Computed values

## orthorhombic NaCaSbO₄ (space group Pnma, orthorhombic)
r2SCAN results
bulk modulus B: 108 GPa

## (113)-oriented tetragonal LiMg₃IrPtGa₂ surface (space group P-4m2, tetragonal)
r2SCAN+rVV10 results
remark: perhaps lowered by a distortion
γ_surf: 1.2 J/m²

## tetragonal BaGa₂Te₄ (space group I422, tetragonal)
G0W0 with spin-orbit coupling results
calculated energy gap: 1.3 eV

## trigonal Hf₅Ti₈Se₁₂S₁₄ (space group P-3m1, trigonal)
r2SCAN+rVV10 results
formation energy per atom: -1.5 eV per atom

## orthorhombic CaMnAlO₄ (space group Pnma, orthorhombic)
r2SCAN+U results
atomic volume: 10 Å³/atom

## corundum-type In2O3 (space group R-3c)
evGW0 from r2SCAN results
E_g^dir (evGW₀): 3.24 eV
expt.: In2O3 (cubic, Ia-3): band gap = 2.8 eV

## triclinic K₃Co₂TaN₄ (space group P-1, triclinic)
PBEsol results
crystallographic density D_x: 4.13 g cm⁻³
energy relative to competing phases: 123 meV atom⁻¹

## tetragonal ordered Ta₀.₈Nb₀.₂C (space group I4/m, tetragonal)
r2SCAN results
bulk modulus B: 335 GPa

## orthorhombic CrCo₆Be₅ (space group Cmmm, orthorhombic)
r2SCAN results
calculated energy gap: 0.0 eV

## orthorhombic CoAl₆ (space group Cmcm, orthorhombic)
r2SCAN results
formation energy E_f of the most favorable swap defect between two different elements: 0.86 eV

## La2Cr2Co12Si3 (space group R-3m)
r2SCAN results
calculated energy gap: 0.0 eV

## ThIrAlH2 (space group P63/mmc)
r2SCAN results
formation energy per atom: -0.7 eV per atom

## rhombohedral MnFe₃Co₄ (space group R-3m, rhombohedral)
r2SCAN results
bulk modulus B: 203 GPa

## (20-1)-oriented monoclinic TlF₃·H₂O surface (space group Cm, monoclinic)
r2SCAN+rVV10 results
γ_surf: 0.4 J/m²

## hexagonal BaPtSb (space group P6₃/mmc, hexagonal)
r2SCAN results
calculated energy gap: 0.0 eV
expt.: BaPtSb (P-6m2): band gap = 0 eV (a metal, no gap)

## monoclinic Sr₄Nb₅O₁₅ (space group C2/m, monoclinic)
r2SCAN results
bulk modulus B: 196 GPa

## (011)-oriented monoclinic RhPt₃Sb₄ surface (space group P2/m, monoclinic)
r2SCAN results
γ_surf: 0.7 J/m²

## full-Heusler ScPd₂Sn
r2SCAN results
crystallographic density D_x: 8.94 g cm⁻³
energy relative to competing phases: -36 meV atom⁻¹
E_coh: 4.76 eV per atom
DOS at the Fermi level: 0.42 per eV per atom

## (010)-oriented orthorhombic Ta₅WCrC₅ surface (space group Cmmm, orthorhombic), slab: large
RPBE results
ΔE_H (RPBE): -0.10 eV
ΔE_S (RPBE): -0.95 eV
RPBE adsorption energy of H relative to that of S: 0.85 eV

## cubic LaAcAl₂O₆ (space group Fm-3m, cubic)
r2SCAN results
atomic volume: 11 Å³/atom

## monoclinic CrNb₅AsTe₇ (space group Pm, monoclinic)
r2SCAN results
bulk modulus B: 57 GPa

## cubic TaTc₂₄Ge₄ (space group I-43m, cubic), spin-paired calculation
r2SCAN results
atomic volume: 15 Å³/atom

## hexagonal ScRuSi
PBEsol results
atomic volume: 15 Å³/atom

## (10-10)-oriented trigonal K₂BaHfW₂O₉ surface (space group P3m1, trigonal)
r2SCAN results
γ_surf: 1.4 J/m²